Computed values

| Formula | Symmetry | Case | Theory | Remark | Static k value | expt. |
|---|---|---|---|---|---|---|
| wurtzite ZnS | P63mc | - | GGA-PBEsol | - | 8.9 | ZnS (β, F-43m): static permittivity = 8.3 |
| B2 potassium bromide | - | at 2 gigapascals | GGA-PBEsol | - | 6.7 | KBr (Fm-3m) at ambient pressure: static permittivity = 4.9 |
| Ga2PAs | #31 | biaxially strained by -1% in the (001) plane | GGA-PBEsol | doubtful | 13.9 | - |
| InGa2Al3N6 | #156 | - | r²SCAN | - | 9.4 | - |
| rutile hafnium oxide | - | uniaxial strain ∥ [100]: -3%, transverse dimensions constant | GGA-PBEsol | - | 24.6 | unstrained HfO2 (phase not stated): static permittivity = 24 |
| Sn3HfO8 | P2 | - | GGA-PBEsol | - | 14.6 | - |
| anatase-type zirconia | #141 | -0.75% strain applied along the [001] axis | GGA-PBEsol | - | 15.7 | unstrained ZrO2 (phase not stated): static permittivity = 25 (approximate value) |
| LiZnP (lithium zinc phosphide) | #216 | +2.25% strain applied along the [110] axis | GGA-PBEsol | - | 15.7 | unstrained LiZnP (zincblende, F-43m): static permittivity = 9.6 |